BaCa$_{2}$F$_{6}$ (Immm, No. 71), with the lattice vectors of BaPb$_{2}$F$_{6}$ / r2SCAN meta-GGA / average nearest-neighbor distance ⟨d$_{NN}$⟩ 2.511 angstrom / mean distance d$_{avg}$ of the 8 nearest atoms from the Ca site 2.546 angstrom
Pt$_{3}$S$_{2}$Se$_{4}$ (P3m1, No. 156) / r2SCAN+rVV10 / lowest zone-center optical phonon frequency (negative if imaginary) 25.97 1/cm
AuCuSc$_{2}$O$_{4}$ (P-6m2, No. 187), pressurized to 4 GPa / r2SCAN meta-GGA / average volume per atom 12.9 Å3/atom
HgZnSn$_{2}$Sb$_{4}$ (I-4, No. 82) / r2SCAN meta-GGA / average volume per atom 33.2 Å3/atom
K2Li2TiS4 (C222) / RS-DDH+SOC / calculated lowest direct bandgap 4.256 eV
Y$_{3}$HfO (Pm-3m, No. 221) / SevenNet-l3i5 (machine-learned potential) / G$_{VRH}$ 26.83 GPa / modulus of elasticity (Hill average) 73.12 GPa / C$_{11}$ 115.5 GPa / C$_{12}$ 75.29 GPa / C$_{44}$ 32.53 GPa / Poisson's ratio (Voigt–Reuss–Hill average) 0.363
YRhF6 (No. 148) / r2SCAN-L (remark: doubtful: it relaxed to a cell whose proportions differ from the given one's by over 8%) / formation energy -2.96 eV atom⁻¹
L12 CoPt$_{3}$, biaxial ε$_{∥}$ = +1.5%, (001) plane / HSE06 hybrid DFT / D(E) averaged from about 0.2 eV below to about 0.2 eV above E$_{F}$ 0.487 states/eV per atom / spin polarization around the Fermi energy -1.33 % / largest local magnetic moment (spin contribution) 2.498 μB / ΔE vs. the undeformed cell 3.576 meV per atom / average of the two in-plane principal stresses (tension taken as positive) 2.846 GPa; vs experiment: unstrained CoPt3 (Pm-3m): ordered moment 1.64 μB (for Co, polarized neutron diffraction)
MnCu$_{4}$In (F-43m, No. 216), +3% axial strain along [110] at fixed cross-section / r2SCAN meta-GGA / magnetic moment 0.71 μB/atom
SnVSe$_{2}$Te$_{2}$ (P3m1, No. 156) / r2SCAN+rVV10 (remark: without LO-TO splitting) / top zone-centre optical mode 297 1/cm
LaYTl$_{2}$Te$_{3}$S (Pm, No. 6) / DFT (PBEsol) (remark: doubtful) / ε$_{s}$ 20.9
NbNiGe (F-43m, No. 216) / DFT (PBEsol) / average volume per atom 15.3 Å3/atom
Hf$_{2}$Zr$_{2}$VMoNi$_{2}$ (I4mm, No. 107) / r2SCAN+rVV10 / magnetic moment 0.34 μB/atom
YZn$_{2}$Si$_{2}$ (C2/m, No. 12), with the lattice vectors of YAl$_{2}$Si$_{2}$ / DFT (PBEsol) / D(E) averaged from about 0.2 eV below to about 0.2 eV above E$_{F}$ 0.308 states/eV per atom / direction-averaged Drude plasma frequency 5.731 eV / (ρλ)_avg over directions 12.79 10⁻¹⁶ Ω m²
GeBiTe$_{3}$ (R-3, No. 148), [1-100] axis strained uniaxially by +3% / r2SCAN meta-GGA / calculated band gap 0.54 eV
NbAl (Cmmm, No. 65) / RPA@r2SCAN / formation energy -0.33 eV atom⁻¹